Compound	Space group	System	Functional	Remark	Result	measured
trigonal Pt3RhCo6	P3m1	-	DFT-PBEsol	-	magnetic moment 1.20 μB per atom	-
Zr3ZnP	Cmcm	-	PET-MAD-S 1.6 (machine-learned potential)	doubtful: it relaxed to a cell whose proportions differ from the given one's by over 8%; without LO-TO splitting	ω_max(Γ) 435 1/cm	-
C11H20N2S3	P1	-	rVV10	doubtful	harmonic mean of the directional hole effective masses 5.511 mₑ	-
monoclinic C22F14	C2/m	-	r²SCAN+D3(BJ)	without LO-TO splitting	ω_max(Γ) 2294 1/cm	-
V2CrRh5	Amm2	Amm2 order with 50% unlike pairs	DFT-HSE06	-	computed energy band gap 0.00 eV	-
monoclinic PdNb2S6	C2/m	-1.2% equibiaxial strain in (010)	rVV10	-	DOS within ~0.2 eV of EF 0.164 states/eV per atom; strain energy per atom 2.154 meV/atom; mean in-plane normal stress in the tension-positive convention -1.499 GPa	-
orthorhombic TiPd3	Pmmn	+3% equibiaxial strain in (001)	MEAM (force field)	-	cell volume per atom 15.4 Å3/atom	unstrained TiPd3 (Pm-3m): volume 13.94 Å³/atom (diffraction)
Bi2Se3	P-3m1	-	RPA@r²SCAN	-	heat of formation -0.40 eV/atom	Bi2Se3 (R-3m): formation enthalpy -145.5 kJ/mol, or -0.3016 eV/atom (298.15 K)
tetragonal Mg2HfPb	P4/mmm	-	DFT-HSE06	-	DOS within ~0.2 eV of EF 0.350 states/eV per atom; mean Fermi velocity ⟨vF⟩ 7.321 10⁵ m/s	-
hexagonal ScZrN	P-6m2	-	PET-MAD-S 1.6 (machine-learned potential)	-	lowest optical-branch frequency at the BZ center (negative for an imaginary mode) 67.88 1/cm	-
tetragonal Sr4Sn3O10	I4/mmm	-	DFT-PBEsol	-	lowest optical-branch frequency at the BZ center (negative for an imaginary mode) 53.44 1/cm	-
cubic RhCo7	Fm-3m	-	WC	-	DOS within ~0.2 eV of EF 1.264 states/eV per atom; spin polarisation in the vicinity of the Fermi level -58.42 %; maximum spin magnetic moment on a single atom 1.837 Bohr magnetons; E_MCA (positive: easy axis, negative: easy plane) 0.000 meV/atom; uniaxial magnetocrystalline anisotropy constant Ku (positive for easy axis) 0.000 MJ/m³; orbital moment m_orb of the most strongly magnetic element 0.086 Bohr magnetons	-
tetragonal InB4PSb4	I-4	-	MACE-MPA-0 (machine-learned potential)	-	lowest optical-branch frequency at the BZ center (negative for an imaginary mode) 65.44 1/cm	-
orthorhombic BaSr2Li4	Immm	-	DFT-PBEsol	-	cell volume per atom 37.1 Å3/atom	-
Fe2NiB	I-4	+3% uniaxial strain along [100]	DFT-HSE06	-	DOS within ~0.4 eV of EF 0.320 states/eV per atom; spin polarisation in the vicinity of the Fermi level -36.03 %; maximum spin magnetic moment on a single atom 3.165 Bohr magnetons	-
tetragonal Cd5CrNi2O8	P4/mmm	-	DFT-PBEsol	-	cell volume per atom 11.9 Å3/atom	-